Simulation summary

K2PdBr5 (space group P4/mcc) by r²SCAN+rVV10 -> calculated band gap 0.09 eV
Lu6Co6Ni16Al (space group Fm-3m) by DFT-PBEsol -> calculated band gap 0.00 eV
Br2F2K2Pd (space group Cmmm) by evGW0 -> calculated band gap 3.71 eV
MgSe3Si (space group P42/mnm) by DFT-HSE06 -> calculated band gap 3.12 eV
zinc-blende CdTe (space group F-43m) by HSEsol -> calculated band gap 1.49 eV [lab value: band gap 1.45 eV (298 K)]
H2O3Si2 (space group R-3) by DFT-HSE06 -> calculated band gap 8.09 eV
BPS4 (space group P-4n2) by r²SCANh -> calculated band gap 3.24 eV [lab value: BPS4 (alloy, Ibam): band gap 3.3 eV (UV-vis-NIR spectroscopy)]
Cu2Mg2SSe2 (space group R3m) by HSEsol -> calculated band gap 1.94 eV
Hg3I3P (space group Pm) by r²SCAN+rVV10 -> calculated band gap 1.26 eV
NeLiBr (space group P63mc) by DFT-HSE06 -> calculated band gap 6.01 eV
Al3Ca2Zn (space group P63/mmc) by DFT-r2SCAN -> calculated band gap 0.00 eV
Br2Sn (space group Fm-3m), start: r²SCAN by GW (G0W0@r²SCAN) -> calculated band gap 3.48 eV [lab value: Br2Sn (Pnma): band gap 3.4 eV]
AuFSrTe (space group Cmme) by DD-r²SCANH with spin-orbit coupling -> calculated band gap 1.85 eV
Sr2GaTaO6 (space group I4/m) by DFT-HSE06 -> calculated band gap 5.70 eV
BaBe2P2 (space group I4/mmm) by DFT-HSE06 -> calculated band gap 0.81 eV
Cr2Ga4Lu (space group I4/mmm) by DFT-r2SCAN -> calculated band gap 0.00 eV